Computed values

Na4AgCl5 (Immm, orthorhombic), -1% [010] uniaxial strain
functional: GGA-PBE
cell volume per atom: 22.6 Å^3/atom

LiAlH4 (I41/a)
functional: r²SCAN
cell volume per atom: 8.8 Å^3/atom
experimental value: LiAlH4 (P21/c): volume 11.47 Å³/atom (diffraction)

hawleyite (CdS)
functional: GGA-PBE
cell volume per atom: 25.9 Å^3/atom
experimental value: volume 24.81 Å³/atom (diffraction)

CuBiF4 (R-3m), at 7.5 GPa
functional: GGA-PBE
cell volume per atom: 13.4 Å^3/atom

Cs2IBr (Fm-3m)
functional: SevenNet-l3i5 (machine-learned potential)
cell volume per atom: 46.5 Å^3/atom

Ba2CrMnO6 (P-3m1, trigonal)
functional: PET-OMat-S (machine-learned potential)
cell volume per atom: 14.4 Å^3/atom

GdVO4 (I4_1/amd, tetragonal), -2% equibiaxial strain in (110)
functional: PET-OMat-S (machine-learned potential)
cell volume per atom: 14.0 Å^3/atom
experimental value: unstrained GdVO4 (I41/amd): volume 13.63 Å³/atom (diffraction)

ordered Sr0.5Ca0.5Zr0.5Ti0.5O3 (I-4, tetragonal), -2% [100] uniaxial strain
functional: PET-MAD-S 1.6+D3(BJ) (machine-learned potential)
cell volume per atom: 12.3 Å^3/atom

PbSe (P6_3/mmc, hexagonal)
functional: SevenNet-0 (machine-learned potential)
cell volume per atom: 37.3 Å^3/atom
experimental value: PbSe (Fm-3m): volume 28.45 Å³/atom (120 K, diffraction)

Co3Pd3In2Bi2 (Pmm2, orthorhombic), +1% equibiaxial strain in (010)
functional: PET-OMat-S (machine-learned potential)
cell volume per atom: 19.0 Å^3/atom

Ti2InN (P63/mmc)
functional: LDA
cell volume per atom: 13.7 Å^3/atom

PbSnSSe (R3m, rhombohedral), +1.6% equibiaxial strain in (0001)
functional: LDA
cell volume per atom: 26.0 Å^3/atom

TaRu (P4/mmm, tetragonal)
functional: RPBE
cell volume per atom: 16.3 Å^3/atom
experimental value: volume 15.79 Å³/atom (diffraction)

tetragonal PbTiO3 (P4mm, tetragonal)
functional: GGA-PBEsol
cell volume per atom: 12.6 Å^3/atom
experimental value: volume 12.67 Å³/atom (158 K, diffraction)

ordered Mg0.75Zn0.25O (P4/mmm, tetragonal), at a pressure of 2.5 GPa
functional: GGA-PBEsol
cell volume per atom: 9.3 Å^3/atom

CuPt-ordered In0.5Ga0.5As, +1.6% equibiaxial strain in (0001)
functional: GGA-PBEsol
cell volume per atom: 26.1 Å^3/atom

Hf3Al3C5 (P63/mmc)
functional: GGA-PBEsol
cell volume per atom: 11.8 Å^3/atom

Bi2Sb2SeTe5 (Pm)
functional: GGA-PBE
cell volume per atom: 34.7 Å^3/atom

Pb2SnZrO6 (P4/mmm)
functional: GGA-PBEsol
cell volume per atom: 13.9 Å^3/atom

InGa3Al2N6 (Cm, monoclinic), -1% equibiaxial strain in (001)
functional: GGA-PBE
cell volume per atom: 11.9 Å^3/atom

defect chalcopyrite CdAl2Te4
functional: PBEsol+D3(BJ)
cell volume per atom: 30.0 Å^3/atom

AsSb3SeTe5 (Cm, monoclinic)
functional: MACE-MPA-0+D3(BJ) (machine-learned potential)
cell volume per atom: 29.3 Å^3/atom

Ga2InP2Sb (P3m1, trigonal)
functional: LDA
cell volume per atom: 24.2 Å^3/atom

ordered CsSnCl1.5Br1.5 (P4mm, tetragonal), -0.8% equibiaxial strain in (110)
functional: GGA-PBEsol
cell volume per atom: 36.0 Å^3/atom